crystal	symmetry	system	theory	remark	result	measured
F₅Li₅Ni₂O₂	I4/mmm	-	r2SCAN+U	-	E_f -2.59 eV/atom	-
BaSb	P6̄2m	-	r2SCAN+rVV10	-	theoretical direct band gap 0.82 eV	-
CrLi₂O₃	C2/c	gap: own, wavelength: 589, thickness: 500	r2SCAN+U with independent particles and r2SCAN+U's gap, where absorption reaches 1 per μm	by direct transitions alone, 0.39 eV above the indirect gap	threshold energy hν for an absorption coefficient of 1 per micron 2.26 eV	-
NaPbIF2	I4mm	-	HSE06+D3	-	theoretical E_gap 3.68 eV	-
Hf₃Lu₂O₉	Cm	-	HSE06	-	theoretical direct band gap 5.71 eV	-
rhombohedral perovskite CsGeI₃	-	-	r2SCAN+rVV10	-	ρ_calc 4.63 g/cm^3; signed distance to the hull of all other phases (positive above) -14 meV atom⁻¹; cohesive energy of the solid 2.77 eV/atom	-
Tb2TmNbO7	Cm	-	PBE	-	ρ_calc 7.73 g/cm^3	-
Cl₆Na₃Ti	Pmma	-	r2SCAN	-	mean atomic volume 24.1 Å³/atom	-
orthorhombic perovskite LaMnO₃	-	-	r2SCAN	-	ρ_calc 6.68 g/cm^3; cohesive energy of the solid 6.15 eV/atom; DOS(EF) 0.094 per eV per atom	density 6600 kg/m³ (298 K, from lattice constants), cohesive energy 6.084 eV per atom (perovskite)
corundum-type O₃Ti₂	-	no spin	r2SCAN+U	-	shear modulus μ 104 GPa; modulus of elasticity in tension 269 GPa	O3Ti2 (α-Al2O3 type, R-3c): shear modulus 94.51 GPa (296 K, Hill average of single-crystal constants, ultrasonic pulse)
HgF2	Pmm2	-	r2SCAN	-	mean atomic volume 14.5 Å³/atom	HgF2 (Fm-3m): volume 14.17 Å³/atom (diffraction)
AgNaS	Pnma	-	HSEsol	-	E_f -0.70 eV/atom	-
CaLa₂Se₄	P4/mmm	-	r2SCAN+rVV10	-	ρ_calc 4.86 g/cm^3; signed distance to the hull of all other phases (positive above) 236 meV atom⁻¹; cohesive energy of the solid 5.17 eV/atom	-
CoMn₂Sb	F4̄3m	-	PBE	-	E_f 0.09 eV/atom	-
Al₃CrO₆	R3̄	-	r2SCAN+U	-	ρ_calc 4.31 g/cm^3; signed distance to the hull of all other phases (positive above) 18 meV atom⁻¹	-
LiO₃Os	R3̄c	-	r2SCAN	-	mean atomic volume 9.9 Å³/atom	-
CuN₄PW	I4̄	-	PBE	-	mean atomic volume 12.6 Å³/atom	-
C₃Na₂O₆	C2/m	-	HSE06	-	magnetic moment per atom 0.00 μB/atom	-
F₄TiTl	Imma	-	r2SCAN	-	E_f -3.07 eV/atom	-
ordered Ba₀.₅Sr₀.₅Ag	P4/nmm	-	the learned potential PET-MAD, at its own relaxed structure and not DFT's	-	MLFF-relaxed volume 36.38 Å³/atom; formation energy from geometry optimization with a machine learning interatomic potential alone -0.006 eV/atom; ΔE_hull from MLFF-only structural relaxation 292 meV atom⁻¹	-
Li2CaGeO4	I-42m	-	HSE06	-	theoretical direct band gap 6.22 eV; ρ_calc 3.64 g/cm^3; signed distance to the hull of all other phases (positive above) -5 meV atom⁻¹	-
CsAuTe2	P4/mbm	-	r2SCAN+rVV10	-	K0 21 GPa	-
Na₅O₅Sb	C2/m	-	r2SCAN	-	E_f -1.70 eV/atom	-
rhombohedral double perovskite CrO₆OsSr₂	-	-	r2SCAN+rVV10	-	ρ_calc 7.26 g/cm^3; signed distance to the hull of all other phases (positive above) -93 meV atom⁻¹; cohesive energy of the solid 5.83 eV/atom	-